Computed values

As measured, CuAlS2 (I-42d) has a volume of 18.38 Å³/atom (diffraction). We ran OFR2 on tetragonal CuAlS2 in P-4m2, tetragonal and found that its atomic volume is 18.1 Å³/atom.